Ba2Y3Si2O8F5 (Pba2): theory against experiment

### Volume
| source | value | notes |
|---|---|---|
| lab | 14.42 Å³/atom | 293 K, diffraction |
| r²SCAN | 14.3 Å³/atom | calculated |